Task: estimate the r2SCAN+U result for AuCrF6 (R-3, no. 148).
Answer: volume 12.5 Å³ per atom

Task: estimate the r2SCAN meta-GGA result for Sr3In2Al2 (C2/m, no. 12).
Answer: volume 32.4 Å³ per atom

Task: estimate the r2SCAN meta-GGA result for LaPtSn3 (Cmmm, no. 65).
Answer: volume 26.0 Å³ per atom

Task: estimate the r2SCAN meta-GGA result for Nb3Co3C (Fd-3m, no. 227).
Answer: volume 13.1 Å³ per atom

Task: estimate the r2SCAN meta-GGA result for NbFe3Ni12 (P4/mmm, no. 123).
Answer: volume 11.2 Å³ per atom

Task: estimate the r2SCAN meta-GGA result for Li5Ce3S8 (R-3m, no. 166).
Answer: volume 20.8 Å³ per atom

Task: estimate the r2SCAN meta-GGA result for MnPt2Sn4 (R-3m).
Answer: volume 21.6 Å³ per atom

Q: What does r2SCAN+U give for Cs2UBr2Cl4 (I4/mmm, no. 139)?
A: The volume is 36.2 Å³ per atom.

Q: What does r2SCAN meta-GGA give for Ca2Mg3Ga2 (C2/m, no. 12)?
A: The volume is 24.6 Å³ per atom.

Q: What does r2SCAN meta-GGA give for Na2HfGe2O7 (P-1, no. 2)?
A: The volume is 13.3 Å³ per atom.

Task: estimate the r2SCAN meta-GGA result for Pt2Ga2O7 (Fd-3m).
Answer: volume 10.3 Å³ per atom

Q: What does r2SCAN+U give for K3SrCe2O6 (C2/m, no. 12)?
A: The volume is 17.7 Å³ per atom.

Task: estimate the r2SCAN meta-GGA result for Sc2TiSi2 (P4/mbm).
Answer: volume 18.2 Å³ per atom

Task: estimate the r2SCAN meta-GGA result for MoRu3 (Pmm2, no. 25).
Answer: volume 14.0 Å³ per atom

Task: estimate the r2SCAN meta-GGA result for La12Ni5Sn (Immm, no. 71).
Answer: volume 29.0 Å³ per atom

Q: What does r2SCAN meta-GGA give for BiPd2O4 (I41/a, no. 88)?
A: The volume is 12.4 Å³ per atom.

Task: estimate the r2SCAN meta-GGA result for Na3In3TcO8 (R-3m, no. 166).
Answer: volume 13.0 Å³ per atom

Q: What does r2SCAN meta-GGA give for TiSnS2 (P63/mmc)?
A: The volume is 21.1 Å³ per atom.

Q: What does r2SCAN+rVV10 give for Ba2SrIr (Cmcm, no. 63)?
A: The volume is 39.2 Å³ per atom.

Q: What does r2SCAN meta-GGA give for Y8P3NSe4 (R-3m)?
A: The volume is 22.4 Å³ per atom.

Task: estimate the r2SCAN+rVV10 result for La2Se3 (Pnma, no. 62).
Answer: volume 28.0 Å³ per atom

Task: estimate the r2SCAN+rVV10 result for NaSe2 (I-42d, no. 122).
Answer: volume 25.8 Å³ per atom
Experiment gives it a volume of 26.44 Å³/atom (diffraction).

Q: What does r2SCAN+U give for Mn3B7O13Br (F-43c)?
A: The volume is 9.6 Å³ per atom.
In the lab, Mn3B7O13Br (Pca21) shows a volume of 9.70 Å³/atom (diffraction).

Task: estimate the r2SCAN+U result for TlNiMo2O8 (P-3m1, no. 164).
Answer: volume 15.4 Å³ per atom